First-principles data

r²SCAN run on RhAuZn2 (space group I4/mmm) finished: ΔHf = -0.37 eV/atom
r2SCAN+rVV10 run on AcN (space group P63mc) finished: magnetic moment = 0.00 μB per atom
HSE06 run on Ba2InSbTe5 (space group Cmc21) finished: theoretical smallest direct gap = 1.51 eV
r²SCAN run on Pb5Zn2F14 (space group P-1) finished: E_hull (compound itself excluded from the hull) = 30 meV per atom
r2SCAN+U run on NaVTeO6 (space group P-421m) finished: theoretical E_gap = 1.48 eV
the study of a defect (r2SCAN, against HSE06's band edges) run on AgSbP14 (space group Pnma), hydrogen interstitial defect finished: energy of formation of the defect with the Fermi energy at the gap centre, in the growth limit that favours it = 1.14 eV, formation energy of interstitial H⁺ with the Fermi level at the valence band maximum = 0.22 eV
r²SCAN run on LaTbNi2Si4 (space group Amm2) finished: ΔHf = -0.80 eV/atom
r2SCAN+rVV10 run on CsSn2O2F5 (space group Cmmm) (remark: or more) finished: effective hole mass mh* along the direction of largest mass = 50 mₑ
VASP (PBEsol) run on BAs, doped with 10^18 cm⁻³ Be and 10^16 cm⁻³ O, grown at 900 °C with anion share 1 (remark: in holes, at the solubility limit) finished: log10 of the doping limit in cm⁻³ = 14.44
DD-r2SCANH run on potassium trichloride (space group Pbca) finished: theoretical E_gap = 5.53 eV
Our DFT code (r2SCAN) run on MoTe2:Nb (N_Nb = 10^20.7 cm⁻³, T_growth = 800 °C, anion share = 0.6) finished: log10 of the hole concentration in cm⁻³ = 20.70, thermal ionisation energy of the acceptor = 0.0649 eV, common logarithm of the solubility per cubic centimeter = 21.07, dopant chemical potential relative to saturation = -0.175 eV
PBE run on CaScRh2 (space group Fm-3m) finished: magnetic moment = 0.00 μB per atom
r²SCAN run on Ga5Te8 (space group P-42m) finished: magnetic moment = 0.00 μB per atom
r2SCAN+D4 run on Te2SO7 (space group Pmn21) finished: cell volume per atom = 14.4 Å3/atom; vs lab value: volume 14.33 Å³/atom (diffraction)
PBEsol (on a learned potential's structures, which DFT didn't relax again where its forces were small, with any size correction from that potential's own relaxations) run on NaVN2 (space group I-42d), ion: Na, by: vacancy, directions: 3 finished: 3D Na vacancy migration barrier = 0.10 eV
HSE (33% exact exchange) defect energies in mass action run on SnSe:Na (N_Na = 10^18.65 cm⁻³, T_growth = 300 °C, anion share = 1) finished: log10 of the hole concentration in cm⁻³ = 18.65, log₁₀(compensating charge density/cm⁻³) = 12.84, common logarithm of the solubility per cubic centimeter = 18.76, dopant chemical potential relative to saturation = -0.0255 eV